Computed values

At the r2SCAN level, rutile titanium dioxide [P4_2/mnm, #136] (remark: without LO-TO splitting) shows a top zone-centre optical mode of 811 1/cm. When TiO2 (P42/mnm) is measured, the highest zone-centre phonon is 826 cm⁻¹ (rutile, Raman). According to DD-r2SCANH with spin-orbit coupling, NaGeB3 [R-3m] has a calculated E_g of 3.55 eV. According to r2SCAN, AlCo2Ge2 [P-3m1, #164] has a lowest Grüneisen coefficient of Brillouin-zone-centre vibrations with frequencies exceeding 50 cm⁻¹ of 1.22, a Grüneisen parameter γ of the highest Γ-point mode of 1.92, a pressure coefficient dν/dP of the highest optical mode at Γ of 4.59 cm⁻¹ per GPa, a maximum zone-center phonon frequency without the nonanalytic correction of 360 1/cm, a dω/dP of the highest Raman-active mode of 2.77 cm⁻¹ per GPa and a bulk modulus K under hydrostatic loading of 151 GPa. According to r2SCAN+rVV10, ordered Ge0.5Si0.5F3 [C2/c, #15] has a magnetic moment of 0.00 μB/atom.